According to hybrid DFT (HSE06), Ga4N3P (space group Pm) (on the lattice of Al4N3P) has a computed band gap of 0.67 eV. According to PET-MAD-S 1.6+D3(BJ) (machine-learned potential), triclinic C₄F₁₂P₂ (space group P1̄) (at 0.5 GPa) has a volume of 12.6 Å^3/atom. According to hybrid DFT (HSE06), orthorhombic GeTiO₄ (space group Cmmm) (on the lattice of GeSiO4) has a computed band gap of 3.24 eV. According to DFT (r2SCAN), tetragonal LaNi₂Ge₂ (space group I4/mmm) has an average DOS within approximately ±0.2 eV of the Fermi level of 0.786 states/eV per atom. According to hybrid DFT (HSE06), tetragonal In₄BiSb₂Se (space group I4̄2m) (+1% biaxial strain in the (100) plane) has an average DOS within approximately ±0.2 eV of the Fermi level of 0.232 states/eV per atom, a strain energy of 0.948 meV per atom and a mean in-plane stress (negative in compression) of 0.426 GPa. At the r2SCAN+D3(BJ)-ATM level, cubic RhPt₃ (space group Pm3̄m) shows a volume of 14.8 Å^3/atom. According to HSE06+D3, rhombohedral CS₁₄ (space group R3̄m) (at 4.5 GPa) has a volume of 21.0 Å^3/atom. In experiments on CS14 (R-3m) at ambient pressure, the volume is 25.30 Å³/atom (diffraction). At the MACE-MPA-0 (machine-learned potential) level, rhombohedral ZrSeH₂ (space group R3m) shows an elastic stiffness coefficient c44 of 57.68 GPa, a Poisson's ratio (Voigt–Reuss–Hill average) of 0.192, a polycrystalline longitudinal sound velocity of 5.455 km/s, a polycrystalline transverse sound velocity of 3.369 km/s and an elastic Debye temperature θD of 478.2 K. At the SCAN level, orthorhombic BaAu₂SiTe₄ (space group I222) shows a volume of 33.2 Å^3/atom. According to r2SCAN+D3(BJ), AlSBr (space group Pmn21) (on the lattice of GaSBr) has a lowest zone-center optical phonon frequency (negative if imaginary) of 49.28 cm-1. According to DD-RSH-CAM, ZnMoO4 (space group I41/a) has a computed minimum direct band gap of 4.297 eV. When ZnMoO4 (wolframite, P2/c) is measured, the band gap is 3.22 eV. At the CAM-B3LYP level, BeHg2ZnS4 (space group P3m1) shows a computed minimum direct band gap of 4.002 eV. At the DFT (LDA) level, tetragonal Y₂LaInO (space group P4/mmm) shows a ΔEf of -1.64 eV/atom. At the PET-OMAD-S (machine-learned potential) level, orthorhombic RhCu₂Al₄ (space group Cmmm) shows a ΔEf of -0.49 eV/atom. According to hybrid DFT (HSE06), rhombohedral KAg₂AsCl₆ (space group R3̄) has a computed minimum direct band gap of 4.370 eV. At the DFT (LDA) level, CsCl-type CoGa (remark: without LO-TO splitting) shows a highest optical phonon frequency at Γ of 249 cm-1. According to TM, VRuSi (space group P63/mmc) has an average DOS within approximately ±0.2 eV of the Fermi level of 0.670 states/eV per atom. At the r2SCAN+D4 level, tetragonal BaO₂ (+0.75% uniaxial strain along [110]) shows a strain energy of 0.283 meV per atom and a uniaxial tensile stress (negative in compression) of 1.003 GPa. At the DFT (PBEsol) level, hexagonal TiMoCAs (space group P6₃mc) shows an intrinsic resistivity at 300 K of 32.4 μΩ cm. According to hybrid DFT (HSE06), tetragonal CaZr₂Ru₂ (space group I4/mmm) has a ΔEf of -0.27 eV/atom. At the DFT (r2SCAN) level, tetragonal PdAu₂In (space group P4/mmm) shows an average DOS within approximately ±0.2 eV of the Fermi level of 0.410 states/eV per atom, an average band velocity magnitude at EF of 7.495 10⁵ m/s, an orientationally averaged unscreened plasma frequency of 6.755 eV, a Drude ħω_p (ab-plane component) of 7.061 eV, a c-axis Drude plasma frequency of 6.095 eV and an orientationally averaged ρλ figure of merit of 9.611 10⁻¹⁶ Ω m². At the optB88-vdW level, tetragonal HfTi₂Ag₃ (space group P4/mmm) shows an average DOS within approximately ±0.2 eV of the Fermi level of 1.232 states/eV per atom. According to PET-OMat-S (machine-learned potential), tetragonal TiSnS₄ (space group I4̄) has a Hill-averaged shear modulus GH of 6.56 GPa, a VRH-averaged elastic modulus E of 16.25 GPa, an elastic stiffness coefficient c11 of 18.00 GPa, an elastic stiffness coefficient c12 of 0.13 GPa, an elastic stiffness coefficient c13 of 11.12 GPa and an elastic stiffness coefficient c33 of 26.29 GPa. At the DFT (r2SCAN) level, monoclinic In₃GaN₄ (space group Cm) shows a crystallographic density Dx of 6.718 g/cm³, an average nearest-neighbour interatomic distance of 2.055 Å, a unit cell dimension a of 12.70 Å, a cell length b of 3.454 Å, a c of 5.999 Å and a β (conventional cell) of 117.9 degrees.